Simulation summary

| crystal | space group | case | method | remark | calculated bandgap energy [eV] | measured |
|---|---|---|---|---|---|---|
| ordered Ba$_{0.5}$Sr$_{0.5}$HfO$_3$ | P4/mmm | P4/mmm order with 67% unlike pairs | PBE | - | 3.69 | - |
| half-Heusler SnAuMg | F$\bar{4}$3m | +2.4% uniaxial strain along [110], other dimensions held | PBE+D3+SOC | - | 0.00 | - |
| bismuth oxyselenide | I4/mmm | -4.5% uniaxial strain along [001] | GW (G0W0@PBE) | - | 0.84 | - |
| ordered Mg$_{0.5}$Zn$_{0.5}$O | P3m1 | +1% biaxial strain in the (0001) plane | HSE06@PBE | - | 3.45 | Mg0.5Zn0.5O (alloy): band gap = 4.5 eV (film) |
| GaKSSe | P3m1 | - | optB88-vdW | - | 0.00 | - |
| AlRuCo | F$\bar{4}$3m | - | PBEsol | - | 0.00 | - |
| AsAl$_2$BN$_4$ | Cm | - | LDA | - | 0.74 | - |
| tetragonal PTO | - | -2% biaxial strain in the (001) plane | PBE0 | - | 3.69 | - |
| ordered Zr$_{0.5}$Ti$_{0.5}$N | R$\bar{3}$m | +3% biaxial strain in the (0001) plane | BLYP | - | 0.00 | - |
| β-germanium(IV) nitride | - | -1.2% biaxial strain in the (0001) plane | HSE06@PBE | - | 3.65 | - |
| Ca$_3$PTaO$_7$ | I4mm | - | LDA | - | 0.00 | - |
| ordered GaTe$_{0.25}$Se$_{0.5}$S$_{0.25}$ | Cm | - | LDA | doubtful: the gap is so narrow that the bands may be crossed or inverted | 0.11 | - |
| GeSn2N4 | Pm | at 4 GPa | PBEsol | - | 0.58 | - |
| InCsCl$_2$ | Cmcm | - | HSE06 | - | 2.68 | - |
| Ca2TiSiO6 | P4/mmm | -0.5% uniaxial strain along [110] | LAK | - | 2.35 | - |
| ordered MnSe$_{0.5}$Te$_{0.5}$ | R3m | spins alternating (0001) planes | PBE | - | 0.18 | MnSe0.5Te0.5 (alloy, P63mc): band gap = 2.7 eV (film, UV-visible optical transmission) |
| PtCo$_3$SiGe | Pm | - | revPBE | - | 0.00 | - |
| zinc-blende AlP | F-43m | - | HSEsol | - | 2.22 | band gap = 2.5 eV (0 K) |
| AlLuGeO$_5$ | Amm2 | at 6 GPa | TPSS | - | 2.89 | - |
| RbMg2AsS | I-4m2 | - | r²SCAN0 | - | 2.50 | - |
| OsRh3B8 | Amm2 | - | rev-vdW-DF2 | - | 0.00 | - |
| In$_2$NCl | P3m1 | - | LDA | - | 0.00 | - |
| WTaS$_4$ | Cm | +1.2% uniaxial strain along [100] | PBE+D3(BJ) | - | 0.00 | - |
| CrCa$_2$O$_4$ | I4/mmm | -1.5% biaxial strain in the (001) plane | PBEsol | - | 0.00 | - |